{"formula": "Li2ThTe3", "sg": "R-3", "xc": "HSE06", "calculated band-gap energy [eV]": 2.0}
{"formula": "PaYO4", "sg": "#141", "xc": "r2SCAN+rVV10", "calculated band-gap energy [eV]": 3.2}
{"formula": "GaPtThGe2", "sg": "#107", "xc": "r2SCAN+rVV10", "calculated band-gap energy [eV]": 0.0}
{"formula": "TlSi2P3", "sg": "#115", "xc": "HSE06", "calculated band-gap energy [eV]": 0.0}
{"formula": "ReTaO6", "sg": "#146", "xc": "r2SCAN+rVV10", "calculated band-gap energy [eV]": 2.0}
{"formula": "MgReF6", "sg": "R-3", "xc": "r2SCAN", "calculated band-gap energy [eV]": 2.6}
{"formula": "schafarzikite-type ZnSb2O4", "xc": "r2SCAN", "calculated band-gap energy [eV]": 3.0}
{"formula": "LaSrH5", "sg": "#12", "xc": "r2SCAN", "calculated band-gap energy [eV]": 1.5}
{"formula": "K2CdGeO4", "sg": "I-4", "xc": "an optimally tuned hybrid with spin-orbit coupling", "calculated band-gap energy [eV]": 5.3}
{"formula": "PbAsO3Br", "sg": "#148", "xc": "HSE06+D3", "calculated band-gap energy [eV]": 3.5}
{"formula": "Tl2Pd3Cs", "sg": "#164", "xc": "r2SCAN+rVV10", "calculated band-gap energy [eV]": 0.0}
{"formula": "YP2", "sg": "P21/c", "xc": "r2SCAN+rVV10", "calculated band-gap energy [eV]": 0.0}
{"formula": "AuKH2", "sg": "#166", "xc": "r2SCAN", "calculated band-gap energy [eV]": 3.4}
{"formula": "TlBO3", "sg": "#167", "xc": "r2SCAN+rVV10", "calculated band-gap energy [eV]": 1.2}
{"formula": "CsRh2AsP", "sg": "I4mm", "xc": "PBE", "calculated band-gap energy [eV]": 0.0}
{"formula": "monoclinic K2TeCl6", "xc": "HSE06", "calculated band-gap energy [eV]": 3.4}
{"formula": "Zr12P13Se11", "sg": "#25", "case": "without spin polarization", "xc": "r2SCAN+rVV10", "calculated band-gap energy [eV]": 0.0}
{"formula": "HgSnF6", "sg": "R-3", "xc": "HSE06", "calculated band-gap energy [eV]": 4.4}
{"formula": "CuSr2Li7N4", "sg": "#44", "xc": "DD-r2SCANH with spin-orbit coupling", "calculated band-gap energy [eV]": 1.6}
{"formula": "ZrRhSi", "sg": "Pnma", "xc": "r2SCAN", "calculated band-gap energy [eV]": 0.0, "experimental value": "band gap 0 eV (Co2P type, a metal, no gap)"}
{"formula": "Cs2GeF6", "sg": "#225", "xc": "HSE06", "calculated band-gap energy [eV]": 8.7}
{"formula": "rock-salt CaS", "xc": "HSE06", "calculated band-gap energy [eV]": 3.4, "experimental value": "band gap 4.43 eV"}
{"formula": "ErKS2", "sg": "#166", "xc": "HSE06", "remark": "4f levels left out", "calculated band-gap energy [eV]": 3.3}
{"formula": "ThGeS", "sg": "#139", "xc": "PBE", "calculated band-gap energy [eV]": 0.0}
{"formula": "TlKF2", "sg": "#14", "xc": "HSE06", "calculated band-gap energy [eV]": 4.4}
{"formula": "Mg4NdCa2Ge4", "sg": "#12", "xc": "r2SCAN", "remark": "4f levels left out", "calculated band-gap energy [eV]": 0.0}
{"formula": "NbAu3Se4", "sg": "#215", "xc": "r2SCAN+rVV10", "calculated band-gap energy [eV]": 0.7}
{"formula": "InAlS3", "sg": "Cmc21", "xc": "HSE06", "calculated band-gap energy [eV]": 3.0}
{"formula": "Mn3Sc3SiAs2", "sg": "#189", "xc": "r2SCAN", "calculated band-gap energy [eV]": 0.0}
{"formula": "ZnBe3Po2Te2", "sg": "#6", "xc": "HSE06", "calculated band-gap energy [eV]": 2.1}
{"formula": "YBi3As4O16", "sg": "#1", "xc": "DD-r2SCANH with spin-orbit coupling", "calculated band-gap energy [eV]": 5.4}
{"formula": "CuErBaSe3", "sg": "#63", "xc": "HSE06", "remark": "4f levels left out", "calculated band-gap energy [eV]": 1.7}